DFT results

Crystal  Space group  Case  Method  Remark  Volume per atom [A^3/atom]  expt.
Ge2 Ni1 Pt1  Pm, No. 6  -1.2% (100) biaxial strain  PET-OMat-S (machine-learned potential)  -  15.2  -
Ag2 Bi2 Cu1 Fr3  C2/m, No. 12  ordering with C2/m symmetry, 67% of pairs unlike  DFT (PBEsol)  -  37.5  -
Ag1 I4 V1  C2, No. 5  -  DFT (PBEsol)  -  37.8  -
β-acetonitrile (C2H3N)  -  at 2 GPa  rVV10  -  8.4  C2H3N (Cmc21) at ambient pressure: volume = 10.74 Å³/atom (206 K, diffraction)
CuFeCl3I  P1  -  DFT (PBEsol)  not the ground state  28.0  -
In4Al2Sb3As3  P-4m2  -  BLYP  -  33.0  -
Co2 Mo1 Pt1  P4/mmm, No. 123  -  DFT (PBEsol)  -  12.4  -
ordered Zr0.5Ti0.5Co  P4/mmm, No. 123  ordering with P4/mmm symmetry, 67% of pairs unlike  DFT (r2SCAN)  -  15.0  -
Mg1 S2 Se1 Sn2  I4mm, No. 107  -  DFT (r2SCAN)  -  24.3  -
Cu1 Mo8  I4/mmm, No. 139  +1.5% uniaxial strain parallel to [110]  hybrid DFT (HSE06)  -  15.2  -
Co4 Pd1 Sc5  P4/mmm, No. 123  -2% (001) biaxial strain  DFT (r2SCAN)  -  15.2  -
A-type Y2O3  -  -3% uniaxial strain parallel to [11-20]  DFT (PBEsol)  -  13.2  unstrained Y2O3 (Ia-3): volume = 14.89 Å³/atom (diffraction)
ordered Cd0.6Zn0.4Se0.8Te0.2  R3m, No. 160  -  hybrid DFT (HSE06)  -  27.8  -
ordered SnS0.5Se0.5Te  P3m1, No. 156  -  r²SCAN+rVV10  -  27.6  -
wurtzite-kesterite Ag2ZnSiS4  -  -  DFT (r2SCAN)  -  20.8  -
C2H9N11O8  C2/c, No. 15  at 0.5 GPa  r²SCAN+D3(BJ)  -  8.8  C2H9N11O8 (C2/c) at ambient pressure: volume = 9.33 Å³/atom (200 K, diffraction)
Au1 Cr1 S2  P2/c, No. 13  -  hybrid DFT (HSE06)  not the ground state  18.9  Au1 Cr1 S2 (R3m): volume = 18.78 Å³/atom (diffraction)
Al1 In1 N5 Y3  R3m, No. 160  -  PET-OMat-S (machine-learned potential)  -  13.1  -
Pd8SeS  P-4  -  DFT (r2SCAN)  -  15.4  -
ordered Sn0.5Ge1.5Pb3  I-4m2, No. 119  -  DFT (PBEsol)  -  34.7  -
Nb8Fe  Fmmm  at 2 GPa  MACE-MPA-0 (machine-learned potential)  -  17.3  -
Al2Se3  Pna21  +0.8% uniaxial strain along [100]  PET-OMAD-S+D3(BJ) (machine-learned potential)  -  20.7  unstrained Al2Se3 (Cc): volume = 24.63 Å³/atom (diffraction)
As1 W1  Cmcm, No. 63  -1.5% (001) biaxial strain  DFT (PBEsol)  -  15.4  -
SiNiGe  Pnma  -  PET-OMat-S (machine-learned potential)  -  14.6  -